| formula | symmetry | method | remark | result | measured |
|---|---|---|---|---|---|
| CaAl2P2 | P6_3/mmc | Boltzmann equation in r²SCAN | - | wave-like tunneling fraction of the lattice thermal conductivity at 300 K from the Boltzmann transport equation with r2SCAN 1.38 %; κL,max/κL,min at 300 K (r2SCAN, BTE) 1.55; smallest eigenvalue of the κL tensor at 300 K (r2SCAN-BTE) 11.94 W/m·K; mean phonon Γ/ω at 300 K (r2SCAN BTE) 0.65 %; lattice thermal conductivity (κxx + κyy + κzz)/3 at 300 K (r2SCAN, BTE) 16.30 W/m·K; isotropically averaged lattice contribution to the thermal conductivity for a crystallite size of 20 nm at 300 K (DFT, r2SCAN) 5.83 W/m·K | - |
| Mg3NiO4 | Pm-3m | Boltzmann equation in r²SCAN | - | wave-like tunneling fraction of the lattice thermal conductivity at 300 K from the Boltzmann transport equation with r2SCAN 1.57 %; average frequency-normalised phonon broadening at 300 K at the r2SCAN level 0.8 % | - |
| Ca3Fe2Re2O12 | P1 | Boltzmann equation in r²SCAN | - | wave-like tunneling fraction of the lattice thermal conductivity at 300 K from the Boltzmann transport equation with r2SCAN 17.13 %; mean phonon Γ/ω at 300 K (r2SCAN BTE) 2.76 % | - |
| ScInTe3 | Cmc2_1 | Boltzmann equation in r²SCAN+rVV10 | - | wave-like tunneling fraction of the lattice thermal conductivity at 300 K from the Boltzmann transport equation with r2SCAN 2.32 %; mean phonon Γ/ω at 300 K (r2SCAN BTE) 1.70 % | - |
| Ga4GeS4 | Pa-3 | Boltzmann equation in r²SCAN+rVV10 | - | wave-like tunneling fraction of the lattice thermal conductivity at 300 K from the Boltzmann transport equation with r2SCAN 3.35 %; κL,max/κL,min at 300 K (r2SCAN, BTE) 1.00; smallest eigenvalue of the κL tensor at 300 K (r2SCAN-BTE) 8.79 W/m·K; mean phonon Γ/ω at 300 K (r2SCAN BTE) 0.61 %; mean phonon thermal conductivity κph at 300 K calculated using r2SCAN with van der Waals corrections 8.79 W/m·K | - |
| In3AsSe6 | P-1 | Boltzmann equation in r²SCAN+rVV10 | - | wave-like tunneling fraction of the lattice thermal conductivity at 300 K from the Boltzmann transport equation with r2SCAN 19.56 %; κL,max/κL,min at 300 K (r2SCAN, BTE) 2.30; smallest eigenvalue of the κL tensor at 300 K (r2SCAN-BTE) 0.58 W/m·K; mean phonon Γ/ω at 300 K (r2SCAN BTE) 3.72 %; lattice thermal conductivity (κxx + κyy + κzz)/3 at 300 K (r2SCAN, BTE) 0.91 W/m·K; orientationally averaged lattice contribution to the thermal conductivity for a crystallite size of 20 nm at 300 K (vdW-corrected r2SCAN) 0.595 W/m·K | - |
| HgCdO2 | C2/m | Boltzmann equation in r²SCAN+rVV10 | - | wave-like tunneling fraction of the lattice thermal conductivity at 300 K from the Boltzmann transport equation with r2SCAN 1.54 %; κL,max/κL,min at 300 K (r2SCAN, BTE) 2.26; smallest eigenvalue of the κL tensor at 300 K (r2SCAN-BTE) 5.59 W/m·K; mean phonon Γ/ω at 300 K (r2SCAN BTE) 2.51 %; mean phonon thermal conductivity κph at 300 K calculated using r2SCAN with van der Waals corrections 8.95 W/m·K | - |
| Ga2GeS | I-42d | Boltzmann equation in r²SCAN+rVV10 | - | wave-like tunneling fraction of the lattice thermal conductivity at 300 K from the Boltzmann transport equation with r2SCAN 1.93 %; κL,max/κL,min at 300 K (r2SCAN, BTE) 1.01; smallest eigenvalue of the κL tensor at 300 K (r2SCAN-BTE) 10.80 W/m·K; mean phonon Γ/ω at 300 K (r2SCAN BTE) 1.47 %; mean phonon thermal conductivity κph at 300 K calculated using r2SCAN with van der Waals corrections 10.88 W/m·K | - |
| GaAs | - | Boltzmann equation in r²SCAN | - | wave-like tunneling fraction of the lattice thermal conductivity at 300 K from the Boltzmann transport equation with r2SCAN 0.00 %; κL,max/κL,min at 300 K (r2SCAN, BTE) 1.00; smallest eigenvalue of the κL tensor at 300 K (r2SCAN-BTE) 44.27 W/m·K; mean phonon Γ/ω at 300 K (r2SCAN BTE) 0.50 %; lattice thermal conductivity (κxx + κyy + κzz)/3 at 300 K (r2SCAN, BTE) 44.27 W/m·K; isotropically averaged lattice contribution to the thermal conductivity for a crystallite size of 50 nm at 300 K (DFT, r2SCAN) 12.4 W/m·K | thermal conductivity 0.46 W/(cm K) (300 K) |
| Ca2AsI | R-3m | Boltzmann equation in r²SCAN | - | wave-like tunneling fraction of the lattice thermal conductivity at 300 K from the Boltzmann transport equation with r2SCAN 3.35 %; κL,max/κL,min at 300 K (r2SCAN, BTE) 1.97; smallest eigenvalue of the κL tensor at 300 K (r2SCAN-BTE) 1.30 W/m·K; mean phonon Γ/ω at 300 K (r2SCAN BTE) 2.14 %; κl,avg at T = 300 K (r²SCAN) 2.2 W/m·K | - |
| MgCdO2 | R-3m | Boltzmann equation in r²SCAN | - | wave-like tunneling fraction of the lattice thermal conductivity at 300 K from the Boltzmann transport equation with r2SCAN 3.80 %; κL,max/κL,min at 300 K (r2SCAN, BTE) 1.12; smallest eigenvalue of the κL tensor at 300 K (r2SCAN-BTE) 8.10 W/m·K; mean phonon Γ/ω at 300 K (r2SCAN BTE) 2.55 %; κl,avg at T = 300 K (r²SCAN) 8.7 W/m·K | - |
| Cd5Se4S | Imm2 | Boltzmann equation in r²SCAN+rVV10 | - | wave-like tunneling fraction of the lattice thermal conductivity at 300 K from the Boltzmann transport equation with r2SCAN 3.22 %; r2SCAN+rVV10 anisotropy ratio (max/min) of the lattice thermal conductivity at 300 K 1.28; κ_lat along the lowest-conductivity axis (T = 300 K, r2SCAN+rVV10) 4.12 W/m·K; mode-averaged phonon linewidth normalized by frequency at 300 K in r2SCAN with van der Waals corrections 2.4 %; lattice thermal conductivity (κxx + κyy + κzz)/3 at 300 K (r2SCAN, BTE) 4.79 W/m·K | - |
| zinc blende BP | F-43m | Boltzmann equation in r²SCAN | - | wave-like tunneling fraction of the lattice thermal conductivity at 300 K from the Boltzmann transport equation with r2SCAN 0.00 %; κL,max/κL,min at 300 K (r2SCAN, BTE) 1.00; smallest eigenvalue of the κL tensor at 300 K (r2SCAN-BTE) 470.26 W/m·K; mean phonon Γ/ω at 300 K (r2SCAN BTE) 0.10 %; κl,avg at T = 300 K (r²SCAN) 470.3 W/m·K | thermal conductivity 4.6 W/(cm K) (zincblende) |
| Zr3Al2O | P4_132 | Boltzmann equation in r²SCAN | - | wave-like tunneling fraction of the lattice thermal conductivity at 300 K from the Boltzmann transport equation with r2SCAN 1.68 %; mean phonon Γ/ω at 300 K (r2SCAN BTE) 0.50 % | - |
| defect chalcopyrite CdIn2Te4 | - | Boltzmann equation in r²SCAN+rVV10 | - | wave-like tunneling fraction of the lattice thermal conductivity at 300 K from the Boltzmann transport equation with r2SCAN 1.68 %; κL,max/κL,min at 300 K (r2SCAN, BTE) 1.09; smallest eigenvalue of the κL tensor at 300 K (r2SCAN-BTE) 2.59 W/m·K; mean phonon Γ/ω at 300 K (r2SCAN BTE) 1.18 %; lattice thermal conductivity (κxx + κyy + κzz)/3 at 300 K (r2SCAN, BTE) 2.67 W/m·K | thermal conductivity 1.2 W/(m K) (300 K) |
| KNdPdO3 | C2/m | Boltzmann equation in r²SCAN | - | wave-like tunneling fraction of the lattice thermal conductivity at 300 K from the Boltzmann transport equation with r2SCAN 6.68 %; r2SCAN anisotropy ratio (max/min) of the lattice thermal conductivity κL at 300 K 3.75; r2SCAN phonon thermal conductivity κph in the direction of poorest heat conduction at 300 K 1.53 W/m·K; average frequency-normalised phonon broadening at 300 K at the r2SCAN level 3.8 %; lattice thermal conductivity (κxx + κyy + κzz)/3 at 300 K (r2SCAN, BTE) 4.26 W/m·K | - |
| CuGaTeS | Cc | Boltzmann equation in r²SCAN | - | wave-like tunneling fraction of the lattice thermal conductivity at 300 K from the Boltzmann transport equation with r2SCAN 0.96 %; κL,max/κL,min at 300 K (r2SCAN, BTE) 1.27; smallest eigenvalue of the κL tensor at 300 K (r2SCAN-BTE) 7.06 W/m·K; mean phonon Γ/ω at 300 K (r2SCAN BTE) 1.85 %; κl,avg at T = 300 K (r²SCAN) 8.02 W/m·K | - |
| SnTe | Pnma | Boltzmann equation in r²SCAN+rVV10 | relaxed again to a volume 9% larger than its try's | wave-like tunneling fraction of the lattice thermal conductivity at 300 K from the Boltzmann transport equation with r2SCAN 4.00 %; smallest eigenvalue of the κL tensor at 300 K (r2SCAN-BTE) 0.68 W/m·K; mean phonon Γ/ω at 300 K (r2SCAN BTE) 1.80 %; lattice thermal conductivity (κxx + κyy + κzz)/3 at 300 K (r2SCAN, BTE) 1.37 W/m·K | SnTe (Fm-3m): thermal conductivity 9.1 W/(m K) (300 K) |
| 2H-SnS2 | P-3m1 | Boltzmann equation in r²SCAN+rVV10 | - | wave-like tunneling fraction of the lattice thermal conductivity at 300 K from the Boltzmann transport equation with r2SCAN 1.00 %; κL,max/κL,min at 300 K (r2SCAN, BTE) 6.95; smallest eigenvalue of the κL tensor at 300 K (r2SCAN-BTE) 2.32 W/m·K; mean phonon Γ/ω at 300 K (r2SCAN BTE) 1.90 %; lattice thermal conductivity (κxx + κyy + κzz)/3 at 300 K (r2SCAN, BTE) 11.54 W/m·K | SnS2 (P-3m1): thermal conductivity 3.45 W/(m K) (nanostructure, 16 nm, in the basal plane, 295 K, microfabricated thermoelectric measurement platform) |
| CuHg2AlS4 | I-4 | Boltzmann equation in r²SCAN | - | wave-like tunneling fraction of the lattice thermal conductivity at 300 K from the Boltzmann transport equation with r2SCAN 13.32 %; κL,max/κL,min at 300 K (r2SCAN, BTE) 1.04; smallest eigenvalue of the κL tensor at 300 K (r2SCAN-BTE) 0.87 W/m·K; mean phonon Γ/ω at 300 K (r2SCAN BTE) 4.64 %; κl,avg at T = 300 K (r²SCAN) 0.882 W/m·K | - |
| Cd4ZnSe5 | R3m | Boltzmann equation in r²SCAN+rVV10 | - | wave-like tunneling fraction of the lattice thermal conductivity at 300 K from the Boltzmann transport equation with r2SCAN 3.27 %; κL,max/κL,min at 300 K (r2SCAN, BTE) 1.18; smallest eigenvalue of the κL tensor at 300 K (r2SCAN-BTE) 3.68 W/m·K; mean phonon Γ/ω at 300 K (r2SCAN BTE) 2.30 %; lattice thermal conductivity (κxx + κyy + κzz)/3 at 300 K (r2SCAN, BTE) 4.13 W/m·K | - |
| La4Ti3O12 | R-3 | Boltzmann equation in r²SCAN | - | wave-like tunneling fraction of the lattice thermal conductivity at 300 K from the Boltzmann transport equation with r2SCAN 23.79 %; κL,max/κL,min at 300 K (r2SCAN, BTE) 1.11; smallest eigenvalue of the κL tensor at 300 K (r2SCAN-BTE) 2.58 W/m·K; mean phonon Γ/ω at 300 K (r2SCAN BTE) 3.29 %; lattice thermal conductivity (κxx + κyy + κzz)/3 at 300 K (r2SCAN, BTE) 2.76 W/m·K; isotropically averaged lattice contribution to the thermal conductivity for a crystallite size of 20 nm at 300 K (DFT, r2SCAN) 1.75 W/m·K | - |
| orthorhombic Ca2Si | - | Boltzmann equation in r²SCAN | - | wave-like tunneling fraction of the lattice thermal conductivity at 300 K from the Boltzmann transport equation with r2SCAN 11.74 %; r2SCAN anisotropy ratio (max/min) of the lattice thermal conductivity κL at 300 K 1.14; r2SCAN phonon thermal conductivity κph in the direction of poorest heat conduction at 300 K 2.23 W/m·K; average frequency-normalised phonon broadening at 300 K at the r2SCAN level 2.1 %; lattice thermal conductivity (κxx + κyy + κzz)/3 at 300 K (r2SCAN, BTE) 2.42 W/m·K | - |
| Cu2Ga2SeS3 | C2 | Boltzmann equation in r²SCAN | - | wave-like tunneling fraction of the lattice thermal conductivity at 300 K from the Boltzmann transport equation with r2SCAN 1.37 %; κL,max/κL,min at 300 K (r2SCAN, BTE) 1.22; smallest eigenvalue of the κL tensor at 300 K (r2SCAN-BTE) 8.29 W/m·K; average frequency-normalised phonon broadening at 300 K at the r2SCAN level 2.5 %; κl,avg at T = 300 K (r²SCAN) 9.31 W/m·K | - |
| Cu2ZnSnTe2Se2 | C2 | Boltzmann equation in r²SCAN+rVV10 | - | wave-like tunneling fraction of the lattice thermal conductivity at 300 K from the Boltzmann transport equation with r2SCAN 1.49 %; mode-averaged phonon linewidth normalized by frequency at 300 K in r2SCAN with van der Waals corrections 1.9 % | - |
| Nd3GaO6 | Cmc2_1 | Boltzmann equation in r²SCAN | - | wave-like tunneling fraction of the lattice thermal conductivity at 300 K from the Boltzmann transport equation with r2SCAN 7.52 %; κL,max/κL,min at 300 K (r2SCAN, BTE) 1.55; smallest eigenvalue of the κL tensor at 300 K (r2SCAN-BTE) 3.77 W/m·K; mean phonon Γ/ω at 300 K (r2SCAN BTE) 2.11 %; κl,avg at T = 300 K (r²SCAN) 4.68 W/m·K | - |
| BeO | P4_2/mnm | Boltzmann equation in r²SCAN | - | wave-like tunneling fraction of the lattice thermal conductivity at 300 K from the Boltzmann transport equation with r2SCAN 0.16 %; r2SCAN anisotropy ratio (max/min) of the lattice thermal conductivity κL at 300 K 1.84; r2SCAN phonon thermal conductivity κph in the direction of poorest heat conduction at 300 K 160.8 W/m·K; average frequency-normalised phonon broadening at 300 K at the r2SCAN level 0.3 %; lattice thermal conductivity (κxx + κyy + κzz)/3 at 300 K (r2SCAN, BTE) 206.08 W/m·K | BeO (P63mc): thermal conductivity 220 W/(m K) |
| LaGeBO5 | P31 | Boltzmann equation in r²SCAN | - | wave-like tunneling fraction of the lattice thermal conductivity at 300 K from the Boltzmann transport equation with r2SCAN 13.77 %; κL,max/κL,min at 300 K (r2SCAN, BTE) 1.82; r2SCAN phonon thermal conductivity κph in the direction of poorest heat conduction at 300 K 2.66 W/m·K; mean phonon Γ/ω at 300 K (r2SCAN BTE) 2.05 %; lattice thermal conductivity (κxx + κyy + κzz)/3 at 300 K (r2SCAN, BTE) 3.38 W/m·K | - |
| Sn2SiTe6 | C2/c | Boltzmann equation in r²SCAN+rVV10 | - | wave-like tunneling fraction of the lattice thermal conductivity at 300 K from the Boltzmann transport equation with r2SCAN 17.21 %; κL,max/κL,min at 300 K (r2SCAN, BTE) 1.55; smallest eigenvalue of the κL tensor at 300 K (r2SCAN-BTE) 0.43 W/m·K; mean phonon Γ/ω at 300 K (r2SCAN BTE) 2.42 %; lattice thermal conductivity (κxx + κyy + κzz)/3 at 300 K (r2SCAN, BTE) 0.52 W/m·K | - |
| 2H delafossite AgAlO2 | - | Boltzmann equation in r²SCAN | - | wave-like tunneling fraction of the lattice thermal conductivity at 300 K from the Boltzmann transport equation with r2SCAN 0.49 %; r2SCAN anisotropy ratio (max/min) of the lattice thermal conductivity κL at 300 K 1.14; r2SCAN phonon thermal conductivity κph in the direction of poorest heat conduction at 300 K 39.3 W/m·K; average frequency-normalised phonon broadening at 300 K at the r2SCAN level 0.9 %; lattice thermal conductivity (κxx + κyy + κzz)/3 at 300 K (r2SCAN, BTE) 42.92 W/m·K | - |
| cubic Zn3N2 | - | Boltzmann equation in r²SCAN | - | wave-like tunneling fraction of the lattice thermal conductivity at 300 K from the Boltzmann transport equation with r2SCAN 25.00 %; κL,max/κL,min at 300 K (r2SCAN, BTE) 1.00; smallest eigenvalue of the κL tensor at 300 K (r2SCAN-BTE) 2.93 W/m·K; mean phonon Γ/ω at 300 K (r2SCAN BTE) 4.30 %; κl,avg at T = 300 K (r²SCAN) 2.93 W/m·K | - |
| Li2TiF6 | P42/mnm | Boltzmann equation in r²SCAN | - | wave-like tunneling fraction of the lattice thermal conductivity at 300 K from the Boltzmann transport equation with r2SCAN 21.06 %; κL,max/κL,min at 300 K (r2SCAN, BTE) 1.42; smallest eigenvalue of the κL tensor at 300 K (r2SCAN-BTE) 2.16 W/m·K; mean phonon Γ/ω at 300 K (r2SCAN BTE) 6.50 %; lattice thermal conductivity (κxx + κyy + κzz)/3 at 300 K (r2SCAN, BTE) 2.77 W/m·K; isotropically averaged lattice contribution to the thermal conductivity for a crystallite size of 20 nm at 300 K (DFT, r2SCAN) 2.12 W/m·K | - |